| Compound | Symmetry | System | Method | Volume [Å³ per atom] | expt. |
|---|---|---|---|---|---|
| In2BNP2 | Cm | -0.75% uniaxial strain along [001] | optPBE-vdW | 18 | - |
| GeSi5 | P3m1 | at 1.5 gigapascals | DFT-HSE06 | 20 | - |
| V2O5 (vanadium pentoxide) | P-1 | at 12 gigapascals | HISS | 11 | V2O5 (Pmmn) at ambient pressure: volume 12.91 Å³/atom (diffraction) |
| Al2GaN2As | P3m1 | - | DFT-HSE06 | 14 | - |